formula & space group & system & theory & remark & result & observed \\
\hline
In$_{4}$P$_{2}$AsSb & P$\bar{4}$m2 & at 2 GPa & MACE-MPA-0 (machine-learned potential) & - & lowest Γ-point phonon frequency excluding acoustic modes (imaginary reported as negative) 44.39 cm⁻¹ & - \\
CoCrF4 & Cmmm & - & DFT-PBE & - & cell volume per atom 12.2 Å3/atom & - \\
GaSbSe$_{3}$ & - & two-dimensional structure & RPBE & doubtful & CBM depth below vacuum 4.54 eV & - \\
Sn$_{5}$CdO$_{6}$ & Cm & ε_[100] = +0.75%, uniaxial & PBE+D3(BJ) & - & lattice parameter a 10.39 angstrom; b lattice parameter 5.451 angstrom; length of lattice vector c 7.668 angstrom; density 6.359 g/cm^3; mean nearest-neighbour (NN) spacing 2.202 angstrom; minimum distance from O to its nearest neighbors 2.155 angstrom & - \\
AlGaInSb$_{3}$ & Imm2 & ε_[001] = +0.5%, uniaxial & DFT-PBEsol & - & strain energy per atom 0.119 meV per atom; stress along the uniaxial loading direction (positive for tension) 0.240 GPa & - \\
ReTaS$_{2}$Te$_{2}$ & P3m1 & -0.75% (0001) biaxial strain & r2SCAN+rVV10 & - & theoretical bandgap 0.00 eV & - \\
FeLaSrO$_{4}$ & Cmcm & - & DFT-PBE & - & N(E) within ~0.4 eV of E$_{F}$ 0.312 states/eV per atom; spin polarisation of the electronic states near the Fermi level -51.65 % & - \\
Zr$_{3}$HfO$_{8}$ & P$\bar{4}$m2 & ε_[001] = +1.2%, uniaxial & mBJ & - & theoretical bandgap 5.09 eV & - \\
BaFCl & P4/nmm & - & PET-OMat-S (machine-learned potential) & - & cell volume per atom 24.3 Å3/atom & volume 23.56 Å³/atom (diffraction) \\
WMoSe2Te2 & P-6m2 & - & DFT (LDA) & doubtful & m$_{e}$* 0.70 m₀ & - \\
ZnHgPb$_{6}$Se$_{8}$ & P2/m & - & MACE-MPA-0 (machine-learned potential) & - & lowest Γ-point phonon frequency excluding acoustic modes (imaginary reported as negative) -50.83 cm⁻¹ & - \\
Nb$_{2}$TiN$_{3}$ & P$\bar{3}$m1 & - & MACE-MPA-0 (machine-learned potential) & - & heat of formation -1.24 eV/atom & - \\
GaInSc$_{2}$O$_{6}$ & R3 & +1% (0001) biaxial strain & DFT-r2SCAN & - & cell volume per atom 11.6 Å3/atom & - \\
SnSiO$_{4}$ & Cmmm & -0.5% (010) biaxial strain & SevenNet-l3i5 (machine-learned potential) & - & cell volume per atom 10.1 Å3/atom & - \\
TeI$_{2}$ & P4$_{2}$/mnm & at 0.5 GPa & r2SCAN+D3(BJ) & - & cell volume per atom 46.6 Å3/atom & - \\
HfZrN2 & C2/m & - & WC & - & N(E) within ~0.2 eV of E$_{F}$ 0.258 states/eV per atom & - \\
LiKH2O2 & Pm, no. 6 & -3% biaxial strain in the (100) plane, other dimensions held & HSE06@PBE & - & theoretical direct band gap 4.850 eV & - \\
Heusler AlCu$_{2}$Zr & - & - & DFT-PBE & - & density 6.668 g/cm^3; mean nearest-neighbour (NN) spacing 2.707 angstrom; lattice parameter a 6.252 angstrom; ⟨d$_{NN}$⟩ (Al site, 8-fold coordination) 2.707 angstrom & a = 6.215 Å (Cu2MnAl type) \\
wurtzite MgO & - & ε_[0001] = +0.8%, uniaxial & DFT-r2SCAN & - & lowest Γ-point phonon frequency excluding acoustic modes (imaginary reported as negative) 193.2 cm⁻¹ & - \\
Zn$_{2}$SSe & P$\bar{4}$m2 & - & DFT-PBE & - & lattice parameter a 3.954 angstrom; length of lattice vector c 5.588 angstrom; density 4.595 g/cm^3; mean nearest-neighbour (NN) spacing 2.400 angstrom & - \\
Hf$_{2}$In$_{2}$O$_{7}$ & C2/m & at 5 GPa & PET-MAD-S 1.6 (machine-learned potential) & - & cell volume per atom 14.0 Å3/atom & - \\
FeLi$_{2}$SiO$_{4}$ & Pmn2$_{1}$ & - & PBE+U & - & maximum local spin moment 3.720 μB & - \\
Ga$_{2}$In$_{4}$P$_{5}$As & Pm & -2% (100) biaxial strain & DFT-PBE & - & distance from indium to the furthest atom in its first coordination sphere 2.646 angstrom; ε$_{⊥}$ (normal to the (100) plane) 1.937 % & - \\
Heusler TiCo2Sn & Fm-3m & - & vdW-DF-cx & - & ⟨v$_{F}$⟩ 2.177 10⁵ m/s; maximum local spin moment 0.859 μB & ordered moment 1.03 μB (for Co, Moment per Co) \\